{"formula": "Sr2Ga2Al", "sg": "C2/m", "case": "Cu dopant on a Ga site (9-fold site), substituted fraction x = 1/12", "xc": "r²SCAN", "near-Fermi-level density of states (DOS, window half-width ≈ 0.4 eV) [states/eV per atom]": 0.466}
{"formula": "TiNbSi4", "sg": "F222", "case": "(110) surface plane, 6.2 Å thin film", "xc": "GGA-PBEsol", "surface energy [J/m²]": 2.68}
{"formula": "KO2Cl", "sg": "Cmcm", "case": "Se dopant on a Cl site, substituted fraction x = 1/8", "xc": "r²SCAN", "remark": "doubtful: the result may have an error that comes from the set-up or the analysis", "maximum local spin moment [Bohr magnetons]": 0.182}
{"formula": "Cd2OS", "sg": "Cmc2_1", "case": "(110) surface plane, 7.0 Å thin film", "xc": "HSE", "remark": "doubtful: the cells may differ in a second way, such as a distortion that only some of them made, so their differences needn't come from the stated change", "surface energy [J/m²]": 0.31}
{"formula": "SrY2F8", "sg": "P4/mmm", "case": "O dopant on a F site, substituted fraction x = 1/24", "xc": "HSE", "computed largest energy gap near the Fermi level [eV]": 4.075, "computed gap between the highest occupied and lowest unoccupied levels [eV]": 4.075, "net spin magnetisation per cell [Bohr magnetons]": 1, "maximum local spin moment [Bohr magnetons]": 0.906}
{"formula": "Zn2Hg2SSeTe2", "sg": "Pmm2", "xc": "r²SCANh", "computed band-gap energy [eV]": 0.65}
{"formula": "AgCu9", "sg": "Pmmm", "case": "(110) surface plane, 6.3 Å thin film", "xc": "GGA-PBEsol", "remark": "doubtful", "near-Fermi-level density of states (DOS, window half-width ≈ 0.2 eV) [states/eV per atom]": 0.289}
{"formula": "Sc4AuZnGa2", "sg": "R-3m", "case": "Cd dopant on a Zn site, substituted fraction x = 1/4", "xc": "r²SCAN", "unit-cell parameter a [angstrom]": 4.760, "c-axis lattice parameter [angstrom]": 23.34, "⟨dNN⟩ (dopant site, 8-fold coordination) [angstrom]": 2.981, "atomic volume change ΔΩ/Ω0 [%]": 1.117}
{"formula": "Cd4ZnS4Te", "sg": "I-4m2", "xc": "GGA-PBEsol", "remark": "without LO-TO splitting", "ω_max(Γ) [cm^-1]": 285}
{"formula": "BeCdSe2", "sg": "I-42d", "xc": "SCAN", "computed band-gap energy [eV]": 2.26}
{"formula": "NaCaClBr2", "sg": "Cmcm", "case": "neutral Br vacancy, 30-atom cell", "xc": "HSE", "computed largest energy gap near the Fermi level [eV]": 3.706, "computed gap between the highest occupied and lowest unoccupied levels [eV]": 0.906, "net spin magnetisation per cell [Bohr magnetons]": 1, "maximum local spin moment [Bohr magnetons]": 0.053}
{"formula": "InSnBi", "sg": "F-43m", "xc": "r²SCAN", "average volume per atom [Å^3/atom]": 33.7}
{"formula": "Y2VIr3", "sg": "R-3m", "case": "neutral vacancy on the Y sublattice, 24-atom cell, μi = μi(pure element)", "xc": "r²SCAN-L", "remark": "doubtful: it includes the strain energy of another functional's geometry", "formation enthalpy [eV]": 2.92}
{"formula": "Hf2ZrS3Se3", "sg": "P31m", "xc": "HSE06+D3", "unit-cell parameter a [angstrom]": 6.390, "c-axis lattice parameter [angstrom]": 6.186, "calculated density [g/cm³]": 5.931, "mean nearest-neighbour (NN) spacing [angstrom]": 2.578, "average layer-to-layer distance [angstrom]": 6.186}
{"formula": "Pb7S4Se3", "sg": "C2/m", "case": "neutral S antisite on the Se site (site 1 of 2), cell size N_atoms = 42", "xc": "HSE", "computed largest energy gap near the Fermi level [eV]": 0.804, "computed gap between the highest occupied and lowest unoccupied levels [eV]": 0.804}
{"formula": "MgTe", "sg": "R-3m", "case": "sheet, 1 layer", "xc": "rVV10", "conduction band minimum below the vacuum level [eV]": 3.27}
{"formula": "monoclinic LaTaO4", "sg": "P21/c", "case": "(001) surface, 3.8 Å film", "xc": "r²SCAN+rVV10", "remark": "doubtful: it includes the strain energy of another functional's geometry", "surface energy [J/m²]": 1.02}
{"formula": "V8Ru", "sg": "I4/mmm", "case": "(101) surface, 11.2 Å film", "xc": "r²SCAN+SOC", "remark": "doubtful: it includes the strain energy of another functional's geometry", "surface energy [J/m²]": 2.98}
{"formula": "A15 Ta3Au", "case": "Y dopant on an Au site, substituted fraction x = 1/8", "xc": "r²SCAN", "near-Fermi-level density of states (DOS, window half-width ≈ 0.4 eV) [states/eV per atom]": 1.011}
{"formula": "O1-NiO2", "sg": "P-3m1", "case": "As dopant on an O site, substituted fraction x = 1/18", "xc": "r²SCAN+D3(BJ)", "unit-cell parameter a [angstrom]": 2.815, "c-axis lattice parameter [angstrom]": 4.328, "atomic volume change ΔΩ/Ω0 [%]": 1.893}
{"formula": "HfNbIn", "sg": "I4mm", "xc": "r²SCAN+D3(BJ)", "near-Fermi-level density of states (DOS, window half-width ≈ 0.4 eV) [states/eV per atom]": 0.917}
{"formula": "2H delafossite AgAlO2", "case": "(10-10) surface plane, 12.5 Å thin film", "xc": "r²SCAN", "computed band-gap energy [eV]": 1.50, "lab value": "bulk AgAlO2 (Pna21): band gap 2.83 eV"}
{"formula": "ilmenite-type ZnSnO3", "sg": "R-3", "case": "(0001) surface plane, 4.7 Å thin film", "xc": "GGA-PBEsol", "ionization potential (IP) [eV]": 6.77}
{"formula": "Sc2SbSe", "sg": "Pnma", "case": "(001) surface plane, 13.4 Å thin film", "xc": "HSE", "work function Φ [eV]": 2.49}